Simulation summary

LDA predicts that orthorhombic Ir5WTi3Ta3 in Cmm2 (periodic 1/1 multilayer) has a theoretical band gap of 0.00 eV.
PET-OMat-S (machine-learned potential) predicts that tetragonal Pt2Pd2V in P4/n (periodic 2/2 multilayer) has a GH of 71.33 GPa, a VRH-averaged elastic modulus E of 191.2 GPa, a Hill-averaged Poisson ratio of 0.340, a longitudinal acoustic velocity (polycrystalline average) of 4.498 km/s, a transverse elastic wave velocity in the polycrystal of 2.215 km/s and a ΘD (elastic) of 300.6 K.
In experiments on Mo3Si (Pm-3n), the formation enthalpy is -116.4 kJ/mol, or -0.3016 eV/atom (298 K, Knudsen effusion). r2SCAN+SOC predicts that A15 trimolybdenum silicide has an E_f of -0.33 eV/atom.
r²SCAN gives orthorhombic Ga2K2O2TeS in Pmm2 (periodic 3/3 multilayer) an E_f of -1.23 eV/atom.
GGA-PBEsol predicts that tetragonal ordered Co3Al0.5Ga0.5 in P4/mmm (periodic 1/1 multilayer) has an average volume per atom of 11.1 Å^3/atom.
GGA-PBEsol predicts that tetragonal Al3Co2Fe2Si in P4/mmm (periodic 4/4 multilayer) has an average volume per atom of 11.1 Å^3/atom.
rSCAN predicts that tetragonal AgLi4 in I4/m has a theoretical band gap of 0.00 eV.
PBEsol+DMFT predicts that tetragonal In2Ni in I4/mcm has a theoretical band gap of 0.00 eV.
optPBE-vdW predicts that orthorhombic CoRhPtW in Ama2 (periodic 1/1 multilayer) has a theoretical band gap of 0.00 eV.
GGA-PBEsol predicts that orthorhombic Al3RuNi in Cmme (periodic 2/2 multilayer) has an average volume per atom of 13.1 Å^3/atom.
WC gives TaRhCuNi3 in R3m a mean density of states in a window of roughly ±0.4 eV centred on EF of 0.994 states/eV per atom.
BEEF-vdW gives NaCuMnSe2 in P3m1 a max. atomic spin moment ms of 4.250 μB.